DFT results

[PBEsol+D3(BJ)] fluorite-type Al2Cu (No. 225): mean atomic volume = 15.2 Å³ per atom [measured: Al2Cu (I4/mcm): volume 14.96 Å³/atom (diffraction)]
[r2SCAN meta-GGA] Hf2 O8 Si1 Sn1 (No. 119) (remark: without LO-TO splitting): ω_max(Γ) = 953 cm⁻¹
[DFT-LDA] Ge1 Te2 Zn1 (No. 166): bulk elastic modulus = 63 GPa
[SevenNet-l3i5+D3(BJ) (machine-learned potential)] ordered AlP0.4As0.6 (No. 160): lowest ω_opt(Γ) (< 0 if imaginary) = 50.69 cm⁻¹
[DFT (PBE)] As12 Cr1 Er14 Sn2 (No. 146): mean atomic volume = 23.4 Å³ per atom
[DFT (PBEsol)] La1 Li1 Sb2 (No. 129), (001) biaxial strain, ε = -2.25%: strain energy = 8.334 meV atom⁻¹, average in-plane stress (tensile positive) = -2.644 GPa
[rev-vdW-DF2] H2TeO4 (P212121), -2.25% biaxial strain in the (001) plane: strain energy = 2.209 meV atom⁻¹, average in-plane stress (tensile positive) = -1.116 GPa
[PET-OMat-S (machine-learned potential)] Mg3Sb2 (P-3m1), +0.5% biaxial strain in the (11-20) plane: strain energy = 0.225 meV atom⁻¹, average in-plane stress (tensile positive) = 0.290 GPa